Computed values

B2 TiOs (Pm3̄m) by vdW-DF-cx -> lattice constant a 3.066 Å [measured: a = 3.08 Å (diffraction)]
zinc-blende gallium nitride (F4̄3m) by revPBE+D3 -> volume 11.5 A^3/atom [measured: GaN (P63mc): volume 11.52 Å³/atom (diffraction)]
matlockite-type bismuth oxyiodide by LDA (remark: the highest of several in any direction) -> LO phonon frequency at Γ 490 cm^-1
L21 Co₂FeGe by AM05 -> enthalpy of formation -0.18 eV atom⁻¹ [measured: formation enthalpy -46 kJ/mol, or -0.12 eV per atom (give or take 0.022, at 298 K, by direct synthesis calorimetry)]
AgAuTe₄ (P2/c) by PBE0 -> elastic stiffness constant C33 74.6 GPa, elastic stiffness constant C44 14.4 GPa, elastic stiffness constant C66 22.5 GPa
stibnite Sb2S3 (Pnma) by PBE0 (remark: the highest polar mode's) -> long-wavelength transverse optical (TO) phonon frequency 363 cm^-1
rhombohedral BiI3 (R-3) by rev-vdW-DF2 -> lattice constant a 7.564 Å, cell length c 20.775 Å [measured: a = 7.5, c = 20.68 Å (BiI3 type)]
terbium vanadate (I4₁/amd) by vdW-DF2 -> enthalpy of formation -3.39 eV atom⁻¹
NaSc(SeO3)2 (Pnma) by r²SCAN -> cohesive energy E_coh 4.57 eV atom⁻¹
indium niobate (P2/c) by optB88-vdW -> bulk elastic modulus 167 GPa [measured: bulk modulus 179 GPa (wolframite)]
BaFe₂Se₃ (Pnma) by HSE06 -> enthalpy of formation -1.17 eV atom⁻¹
Hf₃Si₂ (P4/mbm) by B3LYP -> enthalpy of formation -0.67 eV atom⁻¹